DFT results

According to AM05, BaPb2Rb2Te4 [C2/m] (using the Cs2BaPb2Te4 cell parameters) has a calculated smallest direct gap of 0.899 eV.
At the r2SCAN level, Cu2CdSnSe3Te [Ama2] shows an E − E(Cm ordering) of 5.650 meV/atom.
According to r2SCAN, Y9Al3SO2 [P-3m1] (+1.5% uniaxial strain along [0001]) has an electronic density of states near the Fermi level (within about 0.4 eV) of 0.627 states/eV per atom, a ΔE vs. the undeformed cell of 1.703 meV/atom and a uniaxial tensile stress (negative in compression) of 1.483 GPa.
At the DD-r2SCANH level, Ag2CO3 [P21/m] (uniaxially strained by +2% along [001]) shows a calculated electronic band gap of 2.9 eV. When unstrained Ag2CO3 (monoclinic, P21/m) is measured, the band gap is 2.5 eV.
At the LDA level, LiH [Fm-3m] shows a VRH Poisson's ratio of 0.069, an aggregate compressional wave velocity V_P of 10.96 km s⁻¹, a shear sound speed (polycrystalline) of 7.455 km s⁻¹ and a Debye temperature Θ_D from the average sound velocity of 1238 K. In the lab, it shows a Poisson's ratio of 0.106 (isotropic average of measured elastic constants), a longitudinal speed of sound of 10.05 km/s (polycrystal, 298 K, 7Li isotope, ultrasound), a transverse speed of sound of 6.7 km/s (polycrystal, 298 K, 7Li isotope, shock waves) and a Debye temperature of 953 K (0 to 300 K, calorimetric, 7Li isotope, average over 0-300 K).
At the r2SCAN+rVV10 level, V2W4C3N3 [P3m1] shows a V/N of 10 Å^3/atom.
At the PET-OMAD-S (machine-learned potential) level, Lu3Si2Zn4 [P-62m] (remark: without LO-TO splitting) shows an ω_max(Γ) of 293 1/cm.
According to BEEF-vdW, Ni4Ti [R-3m] has a V/N of 12 Å^3/atom.
At the PET-OMat-S (machine-learned potential) level, Ga4B3N6As [R3m] shows a min. optical phonon freq. at Γ (imag. as negative) of 30.95 1/cm.
At the r2SCAN level, monoclinic CaGe2O5 (8 GPa) shows an effective mass of electrons of 0.37 m_0.
At the rev-vdW-DF2 level, C2F6S2Se6Zn [R-3] (4 GPa) shows a V/N of 17 Å^3/atom.
According to r2SCAN+rVV10, C6H14Cl4CoAs2 [P21/c] has a net magnetization of 0.1 μB/atom.